Simulation summary

Crystal  Space group  System  Method  Remark  Result  experimental value
orthorhombic SnAg3  -  -  r2SCAN+D3(BJ)-ATM  -  volume 18.5 Å³ per atom  volume 18.49 Å³/atom (diffraction)
KNCO  No. 160  -  G0W0+BSE  -  binding energy of the lowest direct exciton 2.394 eV; energy of the lowest bright exciton 5.661 eV; refractive index at 589 nm with excitons 1.442  -
Sn3Mg4  No. 71  -  TM  -  density of states within about 0.2 eV of the Fermi level 0.409 states/eV per atom  -
Ti5Pt6W  No. 65  in the unit cell of WRu6Ti5  GGA-PBEsol  -  density of states within about 0.4 eV of the Fermi level 0.922 states/eV per atom  -
AlZnAgSe3  No. 8  Cm site ordering, fraction of unlike pairs = 57%  PET-OMAD-S (machine-learned potential)  -  energy of formation -0.58 eV per atom  -
Nb3W2Mo2  R-3m  -  PET-OMat-S (machine-learned potential)  -  elastic constant C44 88.56 GPa; Poisson's ratio (Hill average) 0.350; longitudinal speed of sound in a polycrystal 5.295 km/s; transverse speed of sound in a polycrystal 2.545 km/s; elastic Debye temperature 332.4 K  -
AlCuAgPt  No. 47  -  PET-MAD-S 1.6 (machine-learned potential)  -  shear modulus (Hill average) 54.58 GPa; Young's modulus (Hill average) 145.4 GPa; Poisson's ratio (Hill average) 0.332; longitudinal speed of sound in a polycrystal 4.376 km/s; transverse speed of sound in a polycrystal 2.196 km/s; elastic Debye temperature 301.2 K  -
C6H14P4O4Te2  No. 2  ε_biax = +2.4% in the (001) plane, all other strains zero  HSE06+D3(BJ)  -  calculated smallest direct gap 1.322 eV; hole mass (harmonic mean over directions) 2.480 m_e  -
SnTe3  P4/nmm  started as P21/m  rVV10  -  bulk modulus 43 GPa  -
C4H20Cl6Ir2O6  No. 2  ε_biax = +0.8% in the (001) plane  rVV10  doubtful  mean electron mass 3.44 electron masses  -
Ga2IrNb5  No. 139  -  r2SCAN meta-GGA  -  volume 16.7 Å³ per atom  -
iron antimonate  No. 109  -  r2SCAN meta-GGA  doubtful  hole mass (harmonic mean over directions) 1.215 m_e  -
AlPbZnZr  No. 47  ε_biax = -0.8% in the (001) plane  r2SCAN meta-GGA  -  calculated band gap 0.00 eV  -
body-centered cubic silver phosphate  -  -1.6% uniaxial deformation along [001]  GGA-PBEsol  -  volume 13.3 Å³ per atom  unstrained Ag3PO4 (P-43n): volume 13.68 Å³/atom (diffraction)
In4Al2Ca3  No. 12  -  GGA-PBEsol  -  density of states within about 0.2 eV of the Fermi level 0.456 states/eV per atom  -
La8As4Sb3P  I4/mmm  -  r2SCAN meta-GGA  -  lattice constant a 8.940 Å; lattice constant c 12.65 Å; density 5.937 g/cm³; mean distance to the nearest neighbour 3.129 Å; shortest distance from P to its first shell of neighbours 3.074 Å; longest distance from P to its first shell of neighbours 3.083 Å  -